Relaxed structures from a DFT study of Bi on Al's site in AlP (F-43m)

They can include metastable forms and reference structures, such as a clean host or a free molecule. Learned potentials proposed many of the starting structures, and made any amorphous part.

A periodic cell (Al26BiP27, charge -2), relaxed in HSE06:
54
Lattice="-8.2175 0 8.2175 0 8.2175 8.2175 -8.2175 8.2175 0" pbc="T T T"
Al -5.502 2.799 2.716
Al -2.805 0.074 2.831
Al -8.256 5.472 2.797
P -4.109 4.14 4.109
P -6.856 6.883 4.081
P -9.573 9.643 4.104
Al -5.388 0.074 5.418
Al -8.193 2.74 5.512
Al -5.496 5.517 5.472
Al -8.231 8.236 5.466
Al -2.712 8.201 5.507
Al -10.938 10.975 5.494
P -6.829 4.132 6.846
P -9.586 6.858 6.848
P -6.852 9.597 6.848
P -4.132 6.86 6.856
P -12.325 9.643 6.861
P -9.586 12.354 6.852
Bi -8.514 15.754 7.936
Al -10.926 2.742 8.241
Al -13.64 5.475 8.177
Al -8.215 5.476 8.22
Al -2.764 5.486 8.221
Al -10.968 8.236 8.204
Al -5.488 8.223 8.225
Al -8.234 10.966 8.204
Al -13.751 10.946 8.281
P -15.137 9.594 9.505
P -9.588 4.13 9.607
P -6.838 6.843 9.599
P -12.351 6.881 9.579
P -9.589 9.598 9.586
P -4.131 9.623 9.596
P -12.347 12.298 9.568
P -6.88 12.396 9.553
P -9.973 14.832 9.968
Al -10.962 5.517 10.942
Al -13.764 8.3 10.886
Al -16.367 10.943 10.896
Al -8.21 8.226 10.95
Al -10.981 10.954 10.966
Al -13.68 13.664 10.976
P -9.58 6.862 12.304
P -12.33 9.55 12.327
P -6.837 9.623 12.306
P -15.087 12.295 12.311
P -12.315 15.066 12.341
P -9.575 12.272 12.364
Al -8.217 5.488 13.675
Al -13.689 10.953 13.676
Al -10.954 13.678 13.697
P -14.695 14.843 14.689
P -9.635 9.67 15.02
P -12.289 12.277 15.076

A periodic cell (Al26BiP27, charge +2), relaxed in DD-RSH-CAM:
54
Lattice="-8.2175 0 8.2175 0 8.2175 8.2175 -8.2175 8.2175 0" pbc="T T T"
Al -2.805 2.798 0.038
Al -5.44 5.435 0.061
Al -5.469 2.723 2.747
Al -2.74 5.449 2.744
Al -2.775 0.037 2.78
Al -0.039 2.792 2.803
Al -8.152 5.434 2.78
Al -5.416 8.144 2.803
P -4.105 4.092 4.111
P -6.841 6.842 4.134
P -9.577 9.579 4.12
Al -5.439 0.037 5.44
Al -8.175 2.799 5.41
Al -0.058 5.435 5.442
Al -2.805 8.148 5.412
Al -5.47 5.448 5.48
Al -10.949 5.504 5.486
Al -8.213 8.213 5.496
Al -10.96 10.941 5.478
Al -5.499 10.954 5.496
P -4.125 6.844 6.846
P -9.587 12.306 6.849
P -6.855 4.108 6.857
P -9.582 6.852 6.853
P -12.32 9.579 6.859
P -6.848 9.586 6.851
Bi -8.227 0.071 8.21
Al -5.415 2.793 8.182
Al -2.773 5.435 8.164
Al -8.217 5.489 8.219
Al -10.941 8.212 8.221
Al -5.491 8.214 8.216
Al -8.216 10.938 8.219
P -9.579 4.108 9.579
P -12.305 6.842 9.592
P -6.852 6.853 9.582
P -9.585 9.586 9.585
P -4.113 9.579 9.579
P -12.315 12.349 9.607
P -6.843 12.303 9.59
P -14.914 9.709 9.742
P -9.667 14.962 9.68
Al -5.486 5.501 10.949
Al -8.219 8.213 10.941
Al -10.939 10.954 10.936
P -9.59 6.845 12.307
P -12.329 9.628 12.323
P -6.856 9.579 12.318
P -15.046 12.348 12.337
P -9.611 12.351 12.311
P -12.327 15.065 12.325
P -9.748 9.727 14.9
P -12.341 12.351 15.041
P -14.978 14.963 14.98

A periodic cell (Al26BiP27, charge +1, net moment 1 μB), relaxed in DD-RSH-CAM with forces of up to 0.14 eV/Å left:
54
Lattice="-8.2175 0 8.2175 0 8.2175 8.2175 -8.2175 8.2175 0" pbc="T T T"
Al -2.782 2.781 0.028
Al -5.443 5.443 0.022
Al -5.476 2.74 2.739
Al -2.741 5.472 2.741
Al -2.784 0.02 2.786
Al -0.027 2.781 2.784
Al -8.192 5.443 2.775
Al -5.441 8.182 2.777
P -4.107 4.109 4.11
P -6.849 6.849 4.115
P -9.587 9.587 4.115
Al -5.433 0.02 5.433
Al -8.186 2.78 5.436
Al -0.023 5.442 5.442
Al -2.776 8.18 5.441
Al -10.951 5.484 5.483
Al -5.475 5.471 5.478
Al -8.218 8.217 5.487
Al -5.486 10.949 5.486
Al -10.956 10.956 5.48
P -9.587 6.851 6.848
P -12.322 9.587 6.849
P -6.849 4.117 6.851
P -4.114 6.848 6.851
P -6.849 9.588 6.85
P -9.585 12.328 6.851
Bi -8.215 0.004 8.22
Al -5.433 2.782 8.193
Al -2.775 5.441 8.197
Al -8.217 5.487 8.218
Al -10.949 8.216 8.217
Al -5.485 8.216 8.219
Al -8.217 10.95 8.218
P -9.585 4.116 9.585
P -12.322 6.849 9.585
P -6.847 6.851 9.587
P -9.585 9.588 9.586
P -4.113 9.587 9.587
P -12.323 12.331 9.599
P -6.849 12.328 9.585
P -14.922 9.741 9.732
P -9.738 14.936 9.737
Al -8.216 8.216 10.949
Al -10.948 10.95 10.95
Al -5.482 5.483 10.954
P -9.585 6.849 12.32
P -12.325 9.597 12.327
P -6.847 9.587 12.319
P -15.056 12.33 12.33
P -9.595 12.33 12.324
P -12.326 15.055 12.327
P -9.729 9.736 14.923
P -14.918 14.936 14.914
P -12.329 12.331 15.055

A periodic cell (Al26BiP27), relaxed in DD-RSH-CAM:
54
Lattice="-8.2175 0 8.2175 0 8.2175 8.2175 -8.2175 8.2175 0" pbc="T T T"
Al -2.732 2.725 0.032
Bi -8.128 8.058 0.091
Al -5.49 2.768 2.727
Al -2.809 0.016 2.808
Al -0.014 2.764 2.773
Al -5.443 8.21 2.773
P -4.111 4.125 4.106
P -6.859 6.852 4.101
P -9.598 9.598 4.12
Al -5.408 0.017 5.41
Al -8.184 2.725 5.486
Al -2.731 2.763 5.486
Al -5.482 5.486 5.476
Al -8.224 8.219 5.482
Al -2.731 8.182 5.487
Al -5.467 10.934 5.49
P -9.585 6.843 6.849
P -12.313 9.599 6.837
P -6.841 4.116 6.851
P -4.11 6.841 6.862
P -6.853 9.585 6.857
P -9.58 12.361 6.857
Al -5.442 2.766 8.202
Al -8.212 5.479 8.223
Al -10.952 8.218 8.211
Al -5.48 8.213 8.228
Al -8.217 10.966 8.218
Al -11.007 13.654 8.241
P -9.584 4.115 9.594
P -6.838 6.839 9.597
P -12.332 6.853 9.575
P -9.578 9.585 9.584
P -4.123 9.595 9.601
P -12.328 12.294 9.604
P -6.86 12.37 9.574
P -14.911 9.77 9.737
P -9.855 14.895 9.831
Al -10.958 5.486 10.952
Al -8.206 8.213 10.956
Al -10.944 10.935 10.969
Al -13.69 13.674 10.965
Al -8.248 13.659 11.007
P -9.573 6.842 12.325
P -6.833 9.595 12.312
P -15.052 12.294 12.328
P -12.321 15.033 12.333
P -12.297 9.565 12.355
P -9.575 12.28 12.365
Al -16.413 13.656 13.649
Al -10.949 13.675 13.703
P -14.821 14.898 14.802
P -9.631 9.639 15.021
P -12.288 12.28 15.075
Al -13.643 13.658 16.404

A periodic cell (Al26BiP27, charge -1, net moment 1 μB), relaxed in DD-RSH-CAM with forces of up to 0.17 eV/Å left:
54
Lattice="-8.2175 0 8.2175 0 8.2175 8.2175 -8.2175 8.2175 0" pbc="T T T"
Al -0.017 2.755 2.737
Al -5.483 8.217 2.733
Al -2.825 0.048 2.813
Al -8.247 5.461 2.785
P -4.112 4.136 4.106
P -6.866 6.866 4.107
P -9.596 9.612 4.124
Al -5.4 0.049 5.393
Al -8.219 2.716 5.525
Al -2.723 2.781 5.493
Al -5.483 5.508 5.477
Al -8.226 8.226 5.488
P -6.842 4.129 6.839
P -9.59 6.842 6.845
P -12.308 9.613 6.84
P -4.106 6.864 6.858
P -6.846 9.594 6.853
P -9.569 12.379 6.869
Al -10.913 2.716 8.218
Al -5.478 2.757 8.201
Al -13.647 5.459 8.188
Al -8.214 5.477 8.222
Al -2.801 5.454 8.245
Al -10.946 8.225 8.21
Al -5.477 8.227 8.234
Al -8.212 10.965 8.222
Bi -8.045 15.998 8.386
P -9.596 4.129 9.594
P -6.839 6.845 9.595
P -12.326 6.864 9.57
P -9.581 9.594 9.588
P -4.122 9.623 9.592
P -12.343 12.282 9.59
P -6.866 12.38 9.568
P -14.983 9.72 9.666
P -9.923 14.864 9.9
Al -5.5 10.994 10.939
Al -10.955 5.508 10.955
Al -8.201 8.226 10.959
Al -10.955 10.941 10.976
Al -13.692 13.669 10.963
P -9.576 6.867 12.333
P -12.309 9.55 12.342
P -6.845 9.62 12.319
P -15.064 12.279 12.311
P -12.323 15.039 12.328
P -9.567 12.272 12.362
Al -8.191 5.452 13.636
Al -10.914 8.233 13.742
Al -13.675 10.941 13.698
Al -10.954 13.659 13.697
P -14.746 14.86 14.727
P -9.55 9.592 15.108
P -12.287 12.274 15.086

A periodic cell (Al26BiP27, charge -2), relaxed in DD-RSH-CAM:
54
Lattice="-8.2175 0 8.2175 0 8.2175 8.2175 -8.2175 8.2175 0" pbc="T T T"
Al -5.503 2.799 2.715
Al -2.808 0.077 2.833
Al -8.256 5.472 2.795
P -4.109 4.14 4.109
P -6.858 6.883 4.081
P -9.572 9.644 4.105
Al -5.385 0.078 5.415
Al -8.193 2.74 5.512
Al -5.496 5.517 5.472
Al -8.231 8.236 5.467
Al -2.714 8.2 5.505
Al -10.937 10.978 5.496
P -6.83 4.132 6.845
P -9.586 6.857 6.848
P -6.852 9.598 6.848
P -4.131 6.861 6.856
P -12.324 9.645 6.861
P -9.584 12.36 6.855
Bi -8.499 15.755 7.951
Al -10.926 2.742 8.24
Al -13.642 5.476 8.177
Al -8.215 5.475 8.22
Al -2.768 5.485 8.224
Al -10.967 8.236 8.204
Al -5.488 8.223 8.226
Al -8.234 10.965 8.204
Al -13.752 10.945 8.278
P -15.141 9.589 9.501
P -9.589 4.13 9.606
P -6.838 6.843 9.6
P -12.351 6.881 9.577
P -9.589 9.599 9.586
P -4.131 9.624 9.596
P -12.348 12.296 9.568
P -6.881 12.397 9.552
P -9.978 14.833 9.97
Al -10.962 5.516 10.942
Al -8.21 8.226 10.95
Al -13.764 8.295 10.885
Al -16.37 10.943 10.895
Al -10.98 10.953 10.966
Al -13.681 13.663 10.976
P -9.579 6.863 12.305
P -12.332 9.55 12.325
P -6.837 9.624 12.306
P -15.087 12.293 12.31
P -12.315 15.066 12.341
P -9.575 12.273 12.363
Al -8.215 5.486 13.671
Al -13.689 10.953 13.677
Al -10.953 13.677 13.697
P -14.693 14.844 14.684
P -9.632 9.665 15.023
P -12.29 12.277 15.077
